## CsBiNb2O7 [Pmc21]
HSE06, of the electrons alone, at long wavelengths results
birefringence: 0.145
refractive index: 2.041

## Zn2PdBr6 [C2, monoclinic]
r2SCAN+rVV10 results
density: 4.61 g/cm³
energy above competing phases: 76 meV/atom
cohesive energy: 2.59 eV/atom

## ScIr3B [Pm-3m, cubic]
PBEsol results
resistivity at 300 K: 25.2 μΩ cm

## Rb2AgCuI4 [I-42m]
r²SCAN results
volume: 35.9 Å³/atom

## ordered GeTe0.5S0.5 [Cm, monoclinic]
r2SCAN with independent particles and HSE06's gap results
limiting solar efficiency of a film 100 nm thick: 24.4 %

## RbSbP2S6 [P21, monoclinic]
r2SCAN+rVV10, for one domain at 0 K results
size of the longitudinal piezoelectric coefficient d along c: 0.0 pC/N

## Y3Hg5 [P-62m, hexagonal]
r2SCAN+rVV10 results
formation energy: -0.51 eV/atom

## La2Cl3 [I4/mmm]
r2SCAN+rVV10 results
volume: 24.4 Å³/atom

## LaNbO4 (lanthanum niobate) [P21, monoclinic]
r²SCAN results
volume: 13.7 Å³/atom
experiment: LaNbO4 (C2/c): volume = 13.95 Å³/atom (diffraction)

## Th3TlN [Pm-3m, cubic]
PBEsol results
phonon-limited resistivity at 300 K along the best direction: 24.03 μΩ cm
ratio of the highest to the lowest resistivity by direction: 1.00
phonon-limited resistivity at 77 K by Ziman's formula: 4.90 μΩ cm
rise of the phonon-limited resistivity with temperature at 300 K: 0.36 % per K
Drude lifetime of the electrons at 300 K: 8.9 fs
plasma energy in PBEsol: 4.79 eV

## infinite-layer SrFeO2 [P4/mmm]
r2SCAN+rVV10 results
holes' distance to the next band at their edge: 0.93 eV
electrons' least distance to the next band, among the states near their edge: 1.24 eV
holes' least distance to the next band, among the states near their edge: 0.34 eV

## Ca2IrSiI [R3m, rhombohedral]
r²SCAN results
magnetic moment: 0.00 μB/atom

## SrMgSn2O6 [R3, rhombohedral]
a calculation of effective masses (r2SCAN on HSE06's structure, without spin-orbit coupling) results
mean hole mass: 4.61 mₑ
density-of-states mass of the electrons: 0.33 mₑ
electron mass in the lightest direction: 0.31 mₑ
electron mass in the heaviest direction: 0.39 mₑ
electrons' distance to the next band at their edge: 3.70 eV
density-of-states mass of the holes: 14.40 mₑ

## Sc2TeO6 (scandium tellurate) [P-31m, trigonal]
r²SCAN results
density: 5.12 g/cm³
energy above competing phases: 139 meV/atom
cohesive energy: 5.60 eV/atom

## Ta2Ni3Se8 [Pbam, orthorhombic]
an independent-particle absorption spectrum (r2SCAN, shifted to HSE06's gap) results
remark: by direct transitions alone, 0.35 eV above the indirect gap
photon energy at which absorption reaches 1 per μm: 1.20 eV

## TlAgTeO3 [Iba2, orthorhombic]
r2SCAN+rVV10 results
volume: 17.4 Å³/atom